r²SCAN predicts that TiMo₃C₂Ge₂ (P3m1) has a calculated band gap of 0.00 eV.
HSEsol predicts that CuSrAsF (P4/nmm) has a calculated band gap of 0.00 eV.
In experiments on Al (Fm-3m), the band gap is 0 eV (a metal, no gap). HSE06 gives hexagonal close-packed Al a calculated band gap of 0.00 eV.
HSE06+D3 gives NaH₂N (P4̄2₁m) (-1.5% (001) biaxial strain) a calculated band gap of 4.10 eV.
r2SCAN+rVV10 gives TiWS₂Se₂ (R3m) (with the lattice vectors of WSnS₂Se₂) a calculated band gap of 0.00 eV.
PBEsol+DMFT gives VCu₂Te₂S₂ (Cmm2) a calculated band gap of 0.00 eV.
HSE06 gives Zr₂CaTeO₈ (Cmmm) a calculated band gap of 4.04 eV.
OFR2 gives InSc₄N₅ (Immm) a calculated band gap of 0.73 eV.
WC predicts that BaInP (P3m1) (on the lattice of SrInP) has a calculated band gap of 0.30 eV.
PBEsol predicts that RhPt2Sn (P4/mmm) (+2.4% uniaxial strain along [110], other dimensions held) has a calculated band gap of 0.00 eV.
HSE06 predicts that Cs3KRb2Au3Br3 (Cm) (on the lattice of Cs3KRb2Au3Cl3) has a calculated band gap of 3.42 eV.
PBEsol+SOC gives Mn2FeSn (F-43m) a calculated band gap of 0.00 eV.
HISS predicts that Sn₂Zn₂P₃As (C2) has a calculated band gap of 1.91 eV.
r2SCAN+D3(BJ)+SOC gives TaRbSBr₄ (C2) a calculated band gap of 2.23 eV.
PBEsol gives SrCo3Ga2 (P6/mmm) (on the lattice of SrIr3Ga2) a calculated band gap of 0.00 eV.
SG4 predicts that KZrF5 (Immm) (-0.5% biaxial strain in the (001) plane) has a calculated band gap of 6.11 eV.
HSE06 gives VAgF₆ (C2/m) (+2% axial strain along [010] at fixed cross-section) a calculated band gap of 2.14 eV.
HSE06 gives NaAlSnSe4 (I-4) a calculated band gap of 3.09 eV.
Experiment gives unstrained Ga2.5As1.5Se1.5 (alloy, sphalerite, F-43m) a band gap of 1.6 eV (conductivity and Hall vs temperature). r²SCAN predicts that Ga₅As₃Se₃ (Pmm2) (with the lattice vectors of Ga₅P₃Se₃) has a calculated band gap of 1.17 eV.
QSGW predicts that BiAuS₂ (R3̄m) (+1.5% (0001) biaxial strain) has a calculated band gap of 1.48 eV.
r2SCAN+D3(BJ) predicts that La₂PSe (P4/mmm) (with the lattice vectors of La₂AsSe) has a calculated band gap of 0.00 eV.
As measured, unstrained TeO3 (VF3-type rhombohedral (phase I, beta-TeO3), R-3c) has a band gap of 3.25 eV (powder). r²SCAN gives β-TeO₃ (+2.4% (0001) biaxial strain) (remark: doubtful: two programs disagree under PBEsol) a calculated band gap of 1.82 eV.
HSE06 predicts that AuLaSrSTe₂ (Cmcm) has a calculated band gap of 1.46 eV.
HSEsol predicts that ZnPb₃SeTe₃ (Cm) (remark: doubtful: the k-points may have missed a band edge, or a crossing of bands) has a calculated band gap of 0.87 eV.
HSE06 predicts that PtCd3 (P4/mmm) has a calculated band gap of 0.00 eV.
HSE06 predicts that TiWTa₄ (P4/mmm) has a calculated band gap of 0.00 eV.
vdW-DF3-opt1 gives Al₃BP₄ (P4̄m2) a calculated band gap of 0.94 eV.
LDA gives Ni₄PdW (F4̄3m) a calculated band gap of 0.00 eV.
PBEsol predicts that FeMnLaGe₂ (I4̄m2) (with the lattice vectors of LaMnFeSi₂) has a calculated band gap of 0.00 eV.
rVV10 predicts that Sr₄BrCl₃I₄ (P1) has a calculated band gap of 3.75 eV.
DD-RSH-CAM gives CoAg3C6N6 (P-31m) a calculated band gap of 6.92 eV.
r²SCAN predicts that Ca₂N₂S (C2/c) (under uniaxial strain of -0.8% in the [010] direction) has a calculated band gap of 0.00 eV.